Measurements on HfRh (Pm-3m) find a volume of 16.80 Å³/atom (diffraction).
Q: What does BEEF-vdW give for cubic HfRh [Pm-3m, no. 221]?
A: The average volume per atom is 17.6 Å^3/atom.

In the lab, TiBr4 (Pa-3) shows a volume of 35.67 Å³/atom (diffraction).
Task: estimate the rVV10 result for cubic TiBr₄ [Pa-3, no. 205].
Answer: average volume per atom 33.8 Å^3/atom

In experiments on CoGa3 (P42/mnm), the volume is 15.64 Å³/atom (diffraction).
Q: What does optB88-vdW give for tetragonal CoGa₃ [P4₂/mnm, no. 136]?
A: The average volume per atom is 15.9 Å^3/atom.

Measurements on In4(P2S6)3 (P21/c) find a volume of 22.39 Å³/atom (diffraction).
Q: What does SCAN give for monoclinic In₄(P₂S₆)₃ [P2₁/c, no. 14]?
A: The average volume per atom is 23.2 Å^3/atom.

When Fe3Al2Si3O12 (Ia-3d) is measured, the volume is 9.54 Å³/atom (100 K, diffraction).
Q: What does r²SCAN+D4 give for cubic Fe₃Al₂Si₃O₁₂ [Ia-3d, no. 230]?
A: The average volume per atom is 9.5 Å^3/atom.

Experimentally, Zn2In2S5 (R3m) has a volume of 22.00 Å³/atom (diffraction).
Q: What does LAK give for rhombohedral Zn₂In₂S₅ [R3m, no. 160]?
A: The average volume per atom is 23.0 Å^3/atom.

Experimentally, Cu2NiSn (Fm-3m) has a volume of 13.26 Å³/atom (diffraction).
Task: estimate the vdW-DF3-opt2 result for Cu2NiSn [Fm-3m].
Answer: average volume per atom 13.7 Å^3/atom

Task: estimate the rVV10 result for LuCo3 [R-3m].
Answer: average volume per atom 14.2 Å^3/atom

In the lab, FeSO4 (Pnma) shows a volume of 11.81 Å³/atom (293 K, diffraction).
Task: estimate the B3LYP result for FeSO4 [Pnma].
Answer: average volume per atom 12.4 Å^3/atom

Measurements on Cd12Ge17B8O58 (P-4) find a volume of 11.02 Å³/atom (293 K, diffraction).
Task: estimate the r²SCAN+D4 result for tetragonal Cd₁₂Ge₁₇B₈O₅₈ [P-4, no. 81].
Answer: average volume per atom 11.0 Å^3/atom

In experiments on Cu2O(SO4) (C2/m), the volume is 11.94 Å³/atom (diffraction).
Task: estimate the vdW-DF-cx result for monoclinic Cu₂O(SO₄) [C2/m, no. 12].
Answer: average volume per atom 11.9 Å^3/atom

In the lab, KZnF3 (Pm-3m) shows a volume of 13.29 Å³/atom (diffraction).
Q: What does optB88-vdW give for cubic KZnF₃?
A: The average volume per atom is 13.6 Å^3/atom.

When CdS (P63mc) is measured, the volume is 25.12 Å³/atom (diffraction).
Q: What does AM05 give for wurtzite CdS [P6₃mc, no. 186]?
A: The average volume per atom is 24.9 Å^3/atom.

Q: What does BLYP give for LiSn2As2 [R-3m]?
A: The average volume per atom is 26.8 Å^3/atom.

Task: estimate the r²SCAN+D3 result for C14 Laves phase NbFe₂ [P6₃/mmc, no. 194].
Answer: average volume per atom 13.5 Å^3/atom

In experiments on CeSi (Pnma), the volume is 24.42 Å³/atom (diffraction).
Q: What does HSE06+D3 give for orthorhombic CeSi [Pnma, no. 62]?
A: The average volume per atom is 23.4 Å^3/atom.